Calculated properties

Compound, Symmetry, System, experimental value, Functional, Remark, Result
AgCd2AlTe4, I-42m, -, -, "an optimally tuned hybrid (PBE-based, with a spin-orbit correction)", -, "calculated excess of the least direct gap over the band gap, by the optimally tuned hybrid 0.00 eV"
Ba8Ti3Nb4O24, P-3m1, (0001) surface, -, "G0W0 from r²SCAN, with the vacuum from r²SCAN", the crystal distorts in a learned potential, ionisation energy by G0W0 at the most stable face 5.60 eV; electron affinity by G0W0 at the most stable face 1.93 eV
Hg7In32CrSe24, P1, -, -, hybrid DFT (HSE06), -, calculated band gap 0.0 eV
orthorhombic Rh₂Sn₂Sr₃, "Pbcm, orthorhombic", -, -, DFT (r2SCAN), -, density 6.17 g/cm³; energy above competing phases -22 meV/atom; cohesive energy 3.94 eV/atom; states at Fermi level 0.43 per eV per atom
Ba3Ta4NbO15, P4/mbm, neutral O vacancy, -, DFT (r2SCAN), -, change of the net moment by a vacancy 0.00 μB
orthorhombic F₆NpRb₂, "Cmcm, orthorhombic", -, -, DFT (r2SCAN), -, formation energy -3.6 eV/atom
cubic Al₁₆Pd₇Ti₆, "Fm-3m, cubic", -, -, r²SCAN+rVV10, -, density 5.45 g/cm³; energy above competing phases 19 meV/atom; cohesive energy 4.82 eV/atom; states at Fermi level 0.28 per eV per atom
triclinic AuCa₃₅N₁₂Te₁₈, "P1, triclinic", (1-20)-oriented surface, -, r²SCAN+rVV10, -, surface energy 0.8 J/m2
tetragonal MgNaP, "P4/nmm, tetragonal", (001)-oriented surface, -, DFT (r2SCAN), -, surface energy 0.3 J/m2
orthorhombic As₂CaRh, "Pnma, orthorhombic", -, -, DFT (r2SCAN), -, net magnetic moment 0.0 μB/atom
cubic CaO₄Pd₃, "Pm-3n, cubic", "(211)-oriented surface, slab: large", -, DFT (r2SCAN), -, adsorption energy of OH by r2SCAN -0.57 eV
monoclinic cadmium pyroarsenate, "C2/c, monoclinic", -, "Cd2As2O7 (C2/m): volume 13.55 Å³/atom (293 K, diffraction)", DFT (r2SCAN), -, volume 14 Å³/atom
ErTa2N4, Cmcm, -, -, DFT (r2SCAN), -, density 12.05 g/cm³; energy above competing phases -84 meV/atom; states at Fermi level 0.15 per eV per atom
Li3VO4, Pmn21, -, -, DFT (r2SCAN), -, bulk modulus 70 GPa
monoclinic BiRhSb, "P2₁/c, monoclinic", -, -, r²SCAN+rVV10, -, density 10.32 g/cm³; energy above competing phases -11 meV/atom; cohesive energy 4.07 eV/atom; states at Fermi level 0.09 per eV per atom
RbNiAsO4, R-3, (0001) surface, -, r²SCAN+U, -, surface energy 0.1 J/m2